compound & symmetry & case & method & remark & result & observed \\
\hline
orthorhombic Ag$_2$HgF$_4$ & Pbam, No. 55 & - & a learned potential, harmonic, on a structure that the potential relaxed and DFT didn't & - & lowest optical phonon at Γ (negative if imaginary) by a learned potential 38 cm⁻¹; highest phonon at Γ without the LO shift by a learned potential 394 cm⁻¹; lowest phonon among the waves that double the cell (negative if imaginary) by a learned potential 9 cm⁻¹; most imaginary phonon (negative, or 0 if there is none) by a learned potential 0 cm⁻¹; top of the phonon spectrum by a learned potential 398 cm⁻¹; mean phonon frequency by a learned potential 164 cm⁻¹ & - \\
rhombohedral InTe & R3m, No. 160 & - & HSE06 & - & net moment 0.00 μB per atom & - \\
Rb2AgRhI6 & P-3m1 & no spin & r2SCAN+rVV10 & - & volume 37.9 Å³ per atom & - \\
cubic NbRe & Pm-3m, No. 221 & - & anisotropic Eliashberg theory in PBEsol & - & superconducting temperature by anisotropic Eliashberg theory 0.0 K & NbRe (D8_b (sigma, FeCr type), P42/mnm): superconducting temperature = 3.8 K \\
tetragonal K$_2$FeGaTe$_4$ & I-42m, No. 121 & - & r2SCAN+rVV10 & - & hole mass in the heaviest direction 2.09 mₑ; holes' distance to the next band at their edge 0.30 eV; electrons' least distance to the next band, among the states near their edge 0.08 eV; holes' least distance to the next band, among the states near their edge 0.00 eV & - \\
orthorhombic RbCaI$_3$ & Pnma, No. 62 & - & r2SCAN+rVV10 & - & volume 40.8 Å³ per atom & - \\
rhombohedral Ti$_2$NCl$_2$ & R-3m, No. 166 & - & r²SCAN & - & mean plasma frequency within the layers in r2SCAN 4.35 eV & - \\
tetragonal NaBrF$_4$ & I4/mcm, No. 140 & - & r2SCAN, of the electrons alone, at long wavelengths & - & refractive index 1.564; birefringence 0.112 & - \\
ScSI & Pmmn & - & r2SCAN+D4 & - & density-of-states mass of the electrons 5.69 mₑ; electrons' least distance to the next band, among the states near their edge 0.00 eV; electron mass in the lightest direction 0.85 mₑ; electron mass in the heaviest direction 6.18 mₑ; electrons' distance to the next band at their edge 0.61 eV; density-of-states mass of the holes 0.66 mₑ & - \\
TlSe-type KInS$_2$ & - & - & r2SCAN, at 300 K with vibrations & - & volume at 300 K with vibrations by r2SCAN 26.25 Å³ per atom & KInS2 (C2/c): volume = 27.91 Å³/atom (diffraction) \\
rock salt SnTe & Fm-3m, No. 225 & - & vdW-DF3-opt2 & - & density 6.36 g/cm³; energy above competing phases -62 meV/atom; states at Fermi level 0.00 per eV per atom & density = 6.44 g/cm³ \\
PbMo2O6 & P4/mmm & - & r²SCAN & - & width of the clear window above the lowest plasmon 1.03 eV; width of the hyperbolic range of photon energy 0.45 eV; chroma C* 21; lightness L* 43; redness a* 21; yellowness b* -3 & - \\
AlPO4 & Cmcm & - & r²SCAN & - & volume 9.6 Å³ per atom & AlPO4 (P3221): volume = 12.88 Å³/atom (298 K, diffraction) \\
tetragonal Sr$_3$PbSe$_4$ & I4/mmm, No. 139 & - & an optimally tuned hybrid (PBE-based) & - & tuned share of exact exchange at short range 30.8 %; spread of the Wannier function that it's tuned on 5.18 Å² & - \\
PdPtCu2 & P-6m2 & - & PBEsol & - & net moment 0.00 μB per atom & - \\
Na2MgGeS4 & I-4 & - & rev-vdW-DF2 & - & volume 23.7 Å³ per atom & - \\
monoclinic Tl$_5$BiO$_4$ & P2/m, No. 10 & - & r2SCAN with spin-orbit coupling & - & inversion energy by r2SCAN (negative if inverted) -0.09 eV & - \\
trigonal TlLaGeCl$_6$ & P3, No. 143 & - & HSE06 & - & computed band gap 4.20 eV & - \\
Cu2BeF6 & Pnma & - & PBEsol & - & static permittivity 6.6 & - \\
cubic LiDyPdBi & F-43m, No. 216 & - & a learned potential, Reuss's bound at 300 K, on a structure that the potential relaxed and DFT didn't & - & Reuss bulk modulus at 300 K by a learned potential 65.2 GPa & - \\
orthorhombic Ga$_2$S$_3$ & Imm2, No. 44 & - & r²SCAN & - & static permittivity 9.0 & Ga2S3 (γ, F-43m): static permittivity = 7.5 (298 K, infrared reflectivity) \\
rhombohedral Sr$_5$Al$_5$Si$_3$H$_2$ & R3m, No. 160 & - & PBEsol & - & energy of formation -0.37 eV per atom & - \\
LiZn6Al & Fm-3m & - & PBEsol & - & logarithmic mean energy of the phonons that couple 13.4 meV; London penetration depth without defects 27 nm; coherence length without defects 1252 nm; product of λ and the phonons' mean square energy 170 meV² & - \\
KTlTe2 & P63/mmc & - & r2SCAN+rVV10 & without LO-TO splitting & top optical phonon 190 cm⁻¹ & - \\
rhombohedral CsLuO$_2$ & R-3m, No. 166 & carriers: electrons & PBEsol, with HSE06's band energies & - & electron mobility from full matrix elements, along the best axis 85 cm²/(V s); electron mobility in the basal plane, where the crystal is tetragonal, trigonal or hexagonal 85 cm²/(V s); electron mobility along c, where the crystal is tetragonal, trigonal or hexagonal 38 cm²/(V s); weighted electron mobility, the mobility times the density-of-states mass to the power 3/2 87 cm²/(V s); momentum relaxation time of electrons 19 fs; size of the Seebeck coefficient with 10¹⁸ electrons per cm³, by that model 490 μV/K & - \\
orthorhombic AgAuTe & C222, No. 21 & - & r2SCAN+rVV10 & - & density 9.45 g/cm³; energy above competing phases 35 meV/atom; cohesive energy 3.21 eV/atom; states at Fermi level 0.02 per eV per atom & - \\
CaGa2 & P63/mmc & - & r²SCAN & - & phonon-limited resistivity at 300 K along the best direction in r2SCAN 25.82 μΩ cm; ratio of the highest to the lowest resistivity by direction in r2SCAN 2.13; phonon-limited resistivity at 77 K by Ziman's formula in r2SCAN 4.86 μΩ cm; rise of the phonon-limited resistivity with temperature at 300 K in r2SCAN 0.36 % per K; Drude lifetime of the electrons at 300 K in r2SCAN 42.6 fs; plasma energy in r2SCAN 1.91 eV & - \\
CsNbMoO6 & Ima2 & - & r²SCAN & - & energy of formation -2.53 eV per atom & - \\
TlScO2 & R-3m & - & HSE06 & without LO-TO splitting & top optical phonon 522 cm⁻¹ & - \\
cubic Li$_2$CuSi & F-43m, No. 216 & - & PBEsol & - & resistivity at 300 K of a square wire 8 nm wide 16.6 μΩ cm; product of density and phonon-limited resistivity at 300 K 23.1 μΩ cm g/cm³ & - \\
rhombohedral CsRhSe$_2$ & R-3m, No. 166 & - & r2SCAN+rVV10 & - & highest vibration at Γ, without the longitudinal shift 231 cm⁻¹; frequency of the strongest Raman line 177 cm⁻¹; scattering efficiency of the strongest Raman line above 50 cm⁻¹ 7151.4 10⁻⁹ per cm and steradian; scattering efficiency of all the Raman lines above 50 cm⁻¹, longitudinal ones aside 7995.6 10⁻⁹ per cm and steradian; share of the strongest Raman line in the area of all above 50 cm⁻¹, longitudinal ones aside 89 % & - \\
tetragonal Ca$_2$C & P4/mmm, No. 123 & - & r2SCAN with the coupling to phonons & - & Sommerfeld coefficient γ in r2SCAN 7.25 mJ/(mol K²) & - \\